Simulation summary

According to HSE06, InRe3N6 (space group P-62m, #189) has a calculated least direct gap of 1.01 eV and a calculated band gap with spin-orbit coupling of 0.32 eV.

At the HSE06 level, Bi4O7 (space group P-1, #2) shows a calculated least direct gap of 2.32 eV and a calculated band gap with spin-orbit coupling of 2.14 eV. Experimentally, it has a band gap of 1.82 eV (powder, UV-vis diffuse reflectance) and a band gap of 1.89 eV (optical gap quoted from earlier work).

According to HSE06, KZr2N3 (space group P-3m1, #164) has a calculated least direct gap of 3.33 eV, a calculated band gap with spin-orbit coupling of 2.66 eV, a density of 5.16 g/cm³ and an energy above competing phases of -96 meV/atom.

At the HSE06 level, ZrTaVCo3Sn2Bi (space group Cm) shows a calculated least direct gap of 1.59 eV.

According to r2SCAN+rVV10, Cs2MnAl(CN)6 (space group Fm-3m, #225) has a calculated least direct gap of 3.78 eV.

According to r²SCAN, Mg2CdAs2 (space group P4_2/nmc, #137) (no spin) has a calculated least direct gap of 1.10 eV.

According to r²SCAN, Tl2Sr4O7 (space group Cmcm, #63) has a calculated least direct gap of 1.30 eV and a calculated band gap with spin-orbit coupling of 1.30 eV.

At the HSE06 level, CaCuF4 (space group I4/mcm, #140) shows a calculated least direct gap of 5.69 eV.

At the HSE06 level, Re2TcI9 (space group P2_1/m, #11) shows a calculated least direct gap of 1.24 eV and a calculated band gap with spin-orbit coupling of 1.08 eV.

According to HSE06, Cu2HgSiSe3S (space group Cm, #8) has a calculated least direct gap of 1.08 eV.

At the HSE06 level, LiGaAl2O2N2 (space group P2_1, #4) shows a calculated least direct gap of 4.80 eV, a calculated band gap with spin-orbit coupling of 4.80 eV, a density of 3.78 g/cm³ and an energy above competing phases of 33 meV/atom.

At the HSE06 level, CaCu2O2 (space group I4_1/amd, #141) shows a calculated least direct gap of 2.74 eV.

At the HSE06 level, Mn3VS4 (space group R-3m) shows a calculated least direct gap of 2.26 eV.

According to HSE06, RbGdTiO4 (space group P-42_1m, #113) has a calculated least direct gap of 4.00 eV.

According to HSE06, CaCu2O4 (space group P4_2/mmc, #131) has a calculated least direct gap of 2.25 eV.

At the HSE06 level, Nd2MoTe4O14 (space group P-1, #2) (remark: 4f levels left out) shows a calculated least direct gap of 4.68 eV and a calculated band gap with spin-orbit coupling of 4.40 eV.